First-principles data

Calculations on Pb2Cd3SeTe4 (space group I4mm) (at 4.5 GPa) with PBEsol yield a mean atomic volume of 27 A^3/atom.
Calculations on AlRuNbMg (space group F$\bar{4}$3m, no. 216) with LDA yield an average electron effective mass of 0.28 m_e.
With PBEsol, we obtain for LaMn2GeSi (space group I4mm) (spins alternating (001) planes) a total magnetic moment per atom of 0.0 μB/atom.
With PET-MAD-S 1.6 (machine-learned potential), we obtain for Pt$_{5}$RhMg$_{6}$ (space group Cmmm, no. 65) (under uniaxial strain of -3% in the [010] direction) an E$_{strain}$ of 3.019 meV atom⁻¹ and a uniaxial tensile stress (negative in compression) of -2.351 GPa.
With PBEsol, we obtain for CuF$_{2}$ (space group I4/mmm, no. 139) (remark: not the ground state) a DOS within ~0.4 eV of E$_{F}$ of 1.208 states/eV per atom and a maximum atom-resolved spin moment of 0.664 μB. As measured, CuF2 (monoclinic distorted rutile, P21/c) has an ordered moment of 0.75 μB (for Cu, neutron powder diffraction).
With HSE06, we obtain for HgLi$_{2}$GeS$_{2}$Se$_{2}$ (space group Fmm2, no. 42) ((001) in-plane biaxial strain of -2%) a d$_{max}$ from S to its first coordination shell of 2.586 Å and an ε$_{⊥}$ (normal to the (001) plane) of 2.390 %.
Calculations on MgS (space group F-43m) with HISS yield a computed smallest direct gap of 5.095 eV.
With WC, we obtain for low cristobalite (SiO$_{2}$) a mean atomic volume of 15 A^3/atom. Experimentally, it has a volume of 14.35 Å³/atom (diffraction).
With PET-OMAD-S (machine-learned potential), we obtain for SnW$_{3}$ (space group Pm$\bar{3}$n, no. 223) an isotropic shear modulus μ (Hill approximation) of 109.6 GPa, a modulus of elasticity (Hill average) of 286.2 GPa, a second-order elastic constant C$_{11}$ of 468.1 GPa, a second-order elastic constant C$_{12}$ of 135.0 GPa, a second-order elastic constant C$_{44}$ of 82.28 GPa and a Hill-averaged Poisson ratio of 0.306.
Calculations on PuNTe (space group P4/nmm, no. 129) (+3% (001) biaxial strain, out-of-plane dimension fixed) with HSE06 yield a total magnetic moment per atom of 1.1 μB/atom.
Calculations on Al$_{2}$In$_{2}$Sc$_{3}$N$_{7}$ (space group R3m, no. 160) with PBEsol yield a mean atomic volume of 11 A^3/atom.
Calculations on cinnabar HgTe (under uniaxial strain of -1.2% in the [0001] direction) with r²SCAN yield an E$_{onset}$ (α = 10 μm⁻¹) of 1.903 eV, a 589 nm reflectivity of 50.31 %, a refractive index at 589 nm of 5.378, an extinction coefficient at 589 nm of 1.615, a refractive index at 193 nm of 1.090 and an extinction coefficient at 193 nm of 1.593. Measurements on unstrained HgTe (F-43m) find a refractive index of 3.7.